Crystal & Space group & Case & Method & Remark & Result & observed \\
\hline
ordered PdGe$_{0.5}$Si$_{0.5}$ & P2$_{1}$ & - & LAK & - & density of states within about 0.2 eV of the Fermi level 0.267 states/eV per atom & - \\
W$_{2}$Zr$_{3}$ & I4/mmm & under uniaxial strain of -0.8% in the [001] direction & DFT (PBEsol) & - & density of states within about 0.2 eV of the Fermi level 1.484 states/eV per atom; energy relative to the unstrained cell 0.505 meV/atom; uniaxial stress, positive in tension -0.784 GPa & - \\
GaRh$_{2}$Ti & Fm-3m & - & hybrid DFT (HSE06) & - & density of states within about 0.2 eV of the Fermi level 0.502 states/eV per atom; mean Fermi velocity 4.288 10⁵ m/s & - \\
Co$_{6}$CrV & P-6m2 & - & r2SCAN-L & - & density of states within about 0.2 eV of the Fermi level 0.992 states/eV per atom & - \\
Al$_{3}$Co$_{2}$ & I4/mmm & at a pressure of 3 GPa & DFT (PBEsol) & - & density of states within about 0.2 eV of the Fermi level 0.469 states/eV per atom; spin polarisation near the Fermi level -4.18 %; largest spin moment on one atom 0.521 μB; magnetocrystalline anisotropy (positive for an easy axis) 0.010 meV/atom; magnetocrystalline anisotropy per volume (positive for an easy axis) 0.130 MJ/m³; orbital moment of the most magnetic element 0.023 μB & - \\
Al$_{8}$Au & I4/mmm & (100) biaxial strain, ε = +1.5% & hybrid DFT (HSE06) & - & density of states within about 0.2 eV of the Fermi level 0.276 states/eV per atom & - \\
Pt2PbGe2 & P63/mmc & - & BEEF-vdW & - & density of states within about 0.2 eV of the Fermi level 0.390 states/eV per atom & - \\
MnCo3Pd & Imm2 & -3.6% biaxial strain in the (010) plane, other dimensions held & DFT (PBEsol) & doubtful & density of states within about 0.2 eV of the Fermi level 1.283 states/eV per atom; spin polarisation near the Fermi level -16.81 %; largest spin moment on one atom 1.327 μB; energy relative to the unstrained cell 48.58 meV/atom; mean in-plane stress, positive in tension -21.25 GPa & - \\
Au$_{4}$W & I4/m & - & DFT (PBEsol) & - & density of states within about 0.2 eV of the Fermi level 0.969 states/eV per atom & - \\
Nb$_{2}$Ta$_{2}$CN$_{3}$ & Cm & under uniaxial strain of -3% in the [100] direction & HSEsol & - & density of states within about 0.2 eV of the Fermi level 0.250 states/eV per atom & - \\
Pd2CoNiGe2 & P-4m2 & - & DFT (r2SCAN) & - & density of states within about 0.2 eV of the Fermi level 0.389 states/eV per atom & - \\
SnPbAs2 & R3m & on the lattice of SnSbAs2 & BEEF-vdW & - & density of states within about 0.2 eV of the Fermi level 0.530 states/eV per atom; mean Fermi velocity 6.028 10⁵ m/s & - \\
Ni$_{8}$MoV & P4/m & - & r2SCAN+SOC & - & density of states within about 0.2 eV of the Fermi level 1.104 states/eV per atom & - \\
GaCu$_{2}$PdSc$_{4}$ & R-3m & (11-20) biaxial strain, ε = +1% & MS-B86bl & - & density of states within about 0.2 eV of the Fermi level 0.678 states/eV per atom & - \\
Ni$_{4}$RhFe & Amm2 & +2% biaxial strain parallel to (001), zero out-of-plane strain & BEEF-vdW & - & density of states within about 0.2 eV of the Fermi level 0.966 states/eV per atom; spin polarisation near the Fermi level -65.36 %; largest spin moment on one atom 2.889 μB & - \\
Al$_{3}$Ag & P6$_{3}$/mmc & - & hybrid DFT (HSE06) & - & density of states within about 0.2 eV of the Fermi level 0.412 states/eV per atom & - \\
In$_{2}$Mn$_{2}$Ba & I4/mmm & - & hybrid DFT (HSE06) & - & density of states within about 0.2 eV of the Fermi level 0.571 states/eV per atom; largest spin moment on one atom 4.554 μB & - \\
ZnTi$_{2}$Zr$_{2}$ & Cmmm & - & DFT (PBEsol) & - & density of states within about 0.2 eV of the Fermi level 1.158 states/eV per atom; shear modulus (Hill average) 35.57 GPa; Young's modulus (Hill average) 96.02 GPa; Poisson's ratio (Hill average) 0.350; longitudinal speed of sound in a polycrystal 4.971 km/s; transverse speed of sound in a polycrystal 2.390 km/s & - \\
MgZr4InC2 & P-6m2 & - & v2-sregTM & - & density of states within about 0.2 eV of the Fermi level 0.603 states/eV per atom & - \\
hcp Ru & P63/mmc & +0.8% biaxial strain in the (0001) plane & SCAN & - & density of states within about 0.2 eV of the Fermi level 0.744 states/eV per atom; mean Fermi velocity 7.159 10⁵ m/s; energy relative to the unstrained cell 3.564 meV/atom; mean in-plane stress, positive in tension 5.423 GPa & - \\
Al$_{2}$CoRh$_{2}$MnTi$_{2}$ & P-4m2 & - & DFT (r2SCAN) & - & density of states within about 0.2 eV of the Fermi level 0.210 states/eV per atom & - \\
Mn$_{6}$CN$_{2}$ & P-31m & at a pressure of 10 GPa & DFT (PBEsol) & - & density of states within about 0.2 eV of the Fermi level 0.934 states/eV per atom; spin polarisation near the Fermi level 15.76 %; shear modulus (Hill average) 116.7 GPa; Young's modulus (Hill average) 307.2 GPa; elastic constant C11 394.2 GPa; elastic constant C12 193.6 GPa & - \\
CuRh & P3m1 & at a pressure of 2 GPa & DFT-LDA & - & density of states within about 0.2 eV of the Fermi level 1.058 states/eV per atom; mean Fermi velocity 3.360 10⁵ m/s & - \\
Mn$_{3}$CuSr$_{2}$P$_{4}$ & P-4m2 & - & WC & - & density of states within about 0.2 eV of the Fermi level 0.838 states/eV per atom; spin polarisation near the Fermi level -67.47 %; largest spin moment on one atom 3.902 μB & - \\
Al$_{5}$N$_{3}$PAs & R3m & lattice parameters set to Ga$_{5}$N$_{3}$PAs values & DFT (r2SCAN) & doubtful & density of states within about 0.2 eV of the Fermi level 0.074 states/eV per atom & - \\
Ag2SnSTe2 & P3m1 & on the lattice of In2SnSTe2 & r2SCAN-L & doubtful: it relaxed to a cell whose proportions differ from the given one's by over 8% & density of states within about 0.2 eV of the Fermi level 0.632 states/eV per atom & - \\
PtIrGeSi & Pm & -0.75% biaxial strain in the (010) plane & rev-vdW-DF2 & - & density of states within about 0.2 eV of the Fermi level 0.155 states/eV per atom; energy relative to the unstrained cell 1.640 meV/atom; mean in-plane stress, positive in tension -2.303 GPa & - \\
FeCr$_{4}$ & I4/m & - & DFT (PBEsol) & - & density of states within about 0.2 eV of the Fermi level 1.153 states/eV per atom; spin polarisation near the Fermi level 26.64 %; largest spin moment on one atom 1.377 μB & - \\
Ba2Sr2Zn & I4/mmm & +2.25% uniaxial strain along [100] & DFT (PBEsol) & - & density of states within about 0.2 eV of the Fermi level 1.154 states/eV per atom; energy relative to the unstrained cell 1.518 meV/atom; uniaxial stress, positive in tension 0.572 GPa & - \\
C38-type manganese aluminum germanide & - & under uniaxial strain of +1% in the [100] direction & DFT-LDA & - & density of states within about 0.2 eV of the Fermi level 0.622 states/eV per atom; spin polarisation near the Fermi level -21.39 %; largest spin moment on one atom 2.115 μB & unstrained MnAlGe (P4/nmm): ordered moment = 1.4 μB (powder, for Mn, neutron diffraction) \\
SnIrSe$_{4}$ & P2/m & lattice parameters set to IrSnS$_{4}$ values & r2SCAN+D3(BJ) & - & density of states within about 0.2 eV of the Fermi level 0.303 states/eV per atom & - \\
Nb$_{2}$HfSi$_{2}$C$_{5}$ & P3m1 & - & MS2 & - & density of states within about 0.2 eV of the Fermi level 0.344 states/eV per atom & - \\